Calculated properties

Q: What does HSE06 hybrid DFT give for CaSn2Sb (P4/mmm) (-4.5% biaxial strain in the (001) plane, other dimensions held) (remark: without LO-TO splitting)?
A: The top optical phonon is 225 cm-1.

Q: What does r2SCAN meta-GGA give for Co$_{3}$ZrB (Pm$\bar{3}$m) (remark: doubtful; without LO-TO splitting)?
A: The top optical phonon is 675 cm-1.

Task: estimate the r2SCAN meta-GGA result for VZrP (I4/mmm) (remark: without LO-TO splitting).
Answer: top optical phonon 379 cm-1

Task: estimate the r2SCAN meta-GGA result for Ru2Al3 (P-3m1) (remark: without LO-TO splitting).
Answer: top optical phonon 370 cm-1

Task: estimate the DFT (PBEsol) result for CsSrCO3F (P-6m2) (remark: without LO-TO splitting).
Answer: top optical phonon 1433 cm-1

Q: What does r2SCAN meta-GGA give for Ni$_{8}$CrV (P4/m) (remark: without LO-TO splitting)?
A: The top optical phonon is 284 cm-1.

Task: estimate the AM05+U result for ZnRa$_{2}$SeO$_{6}$ (Fm$\bar{3}$m) (remark: without LO-TO splitting).
Answer: top optical phonon 567 cm-1

Task: estimate the r2SCAN meta-GGA result for NbAs2 (C2/m) (remark: without LO-TO splitting).
Answer: top optical phonon 289 cm-1
In experiments on it, the highest zone-centre phonon is 300 cm⁻¹ (monoclinic, single crystal, 10 K, polarized Raman scattering).

Q: What does SevenNet-l3i5+D3(BJ) (machine-learned potential) give for SO$_{3}$ (sulfuric anhydride) (P2$_{1}$/c) (remark: without LO-TO splitting)?
A: The top optical phonon is 1431 cm-1.

Q: What does SevenNet-0 (machine-learned potential) give for Nb3W2V (P4/mmm) (remark: without LO-TO splitting)?
A: The top optical phonon is 208 cm-1.

Task: estimate the PET-OMat-S (machine-learned potential) result for AlGaSrSe₄ (P4/nbm, #125) (remark: without LO-TO splitting).
Answer: top optical phonon 384 cm-1

Q: What does r2SCAN meta-GGA give for NbMg$_{4}$PN$_{6}$ (Cm) (remark: without LO-TO splitting)?
A: The top optical phonon is 926 cm-1.

Q: What does DFT (PBEsol) give for Sc4PAs3 (Cmmm) (-1.5% uniaxial strain along [010]) (remark: without LO-TO splitting)?
A: The top optical phonon is 322 cm-1.

Task: estimate the DFT (PBEsol) result for Pt$_{3}$Ir (Pmmm) (remark: without LO-TO splitting).
Answer: top optical phonon 196 cm-1

Task: estimate the HSE06 hybrid DFT result for ordered CdS$_{0.2}$Te$_{0.8}$ (I$\bar{4}$) (remark: without LO-TO splitting).
Answer: top optical phonon 250 cm-1

Task: estimate the optPBE-vdW result for AuRbF$_{6}$ (R$\bar{3}$m) (in the unit cell of CsAuF$_{6}$) (remark: without LO-TO splitting).
Answer: top optical phonon 579 cm-1

Task: estimate the r2SCAN+D3(BJ)-ATM result for RhNaS$_{2}$ (P$\bar{3}$m1) (ε = +2% along [11$\bar{2}$0], all other strain components zero) (remark: without LO-TO splitting).
Answer: top optical phonon 324 cm-1

Task: estimate the GFN1-xTB (tight binding) result for Si$_{3}$CGe$_{2}$ (I$\bar{4}$m2) (ε = -3.6% along [110], all other strain components zero) (remark: without LO-TO splitting).
Answer: top optical phonon 483 cm-1

Q: What does DFT (PBEsol) give for SnIr$_{3}$Ti$_{3}$Li$_{3}$Si$_{2}$ (Imm2) (+1.5% biaxial strain parallel to (100)) (remark: without LO-TO splitting)?
A: The top optical phonon is 485 cm-1.

Q: What does r2SCAN+D3(BJ) give for PbZr$_{2}$GeS$_{6}$Se$_{2}$ (Cm) (under an applied pressure of 1.5 GPa) (remark: without LO-TO splitting)?
A: The top optical phonon is 533 cm-1.

Task: estimate the DFT (PBEsol) result for Zn$_{2}$SnPbTe$_{4}$ (I$\bar{4}$) (remark: without LO-TO splitting).
Answer: top optical phonon 173 cm-1

Task: estimate the rVV10 result for TiSnS$_{2}$Se$_{2}$ (P3m1) (remark: without LO-TO splitting).
Answer: top optical phonon 323 cm-1

Q: What does PET-OMat-S (machine-learned potential) give for Sb$_{3}$Se$_{2}$ (R$\bar{3}$m) (remark: without LO-TO splitting)?
A: The top optical phonon is 181 cm-1.

Q: What does r2SCAN meta-GGA give for AgCuB$_{2}$S$_{2}$Se$_{2}$ (C2) (remark: without LO-TO splitting)?
A: The top optical phonon is 641 cm-1.

Task: estimate the SevenNet-0 (machine-learned potential) result for Sn$_{3}$In$_{7}$ (C2/m) (remark: doubtful: it relaxed to a cell whose proportions differ from the given one's by over 8%; without LO-TO splitting).
Answer: top optical phonon 73 cm-1

Q: What does PET-OMAD-S (machine-learned potential) give for GaIn$_{2}$N$_{3}$ (P3m1) (remark: without LO-TO splitting)?
A: The top optical phonon is 648 cm-1.

Q: What does MACE-MPA-0 (machine-learned potential) give for Bi2SeS (R3m) (remark: without LO-TO splitting)?
A: The top optical phonon is 126 cm-1.

Q: What does DFT (PBEsol) give for Na2NiZnO4 (P2/m) (-1.2% uniaxial strain along [100]) (remark: without LO-TO splitting)?
A: The top optical phonon is 533 cm-1.

Q: What does r2SCAN+D3(BJ) give for Pt$_{2}$Sn$_{3}$S$_{8}$Se$_{2}$ (P3m1) (under uniaxial strain of -1.5% in the [11$\bar{2}$0] direction) (remark: without LO-TO splitting)?
A: The top optical phonon is 369 cm-1.

Task: estimate the PET-OMAD-S (machine-learned potential) result for CdZn3W4Se16 (P2) (remark: without LO-TO splitting).
Answer: top optical phonon 267 cm-1

Task: estimate the PET-OMat-S (machine-learned potential) result for SnInLaY (F$\bar{4}$3m) (remark: without LO-TO splitting).
Answer: top optical phonon 114 cm-1

Task: estimate the r2SCAN meta-GGA result for CoTa$_{2}$ (I4/mcm) (remark: without LO-TO splitting).
Answer: top optical phonon 328 cm-1